First-principles data

Q: What does HSE06 give for lithium hydrogen sulfide (Ama2, no. 40) (on the lattice of LiHSe)?
A: The computed bandgap is 4.6 eV.

Q: What does PBEsol give for Zr$_3$ZnN (Pm-3m, no. 221)?
A: The computed bandgap is 0.0 eV.

Q: What does HSE06 give for TiRuO$_3$ (R-3, no. 148)?
A: The computed bandgap is 1.6 eV.

Q: What does r2SCAN0 give for ordered Cd$_{0.75}$Zn$_{0.25}$O (Cmmm, no. 65)?
A: The computed bandgap is 1.9 eV.
As measured, Cd0.75Zn0.25O (alloy, Fm-3m) has an optical gap of 2.8 eV.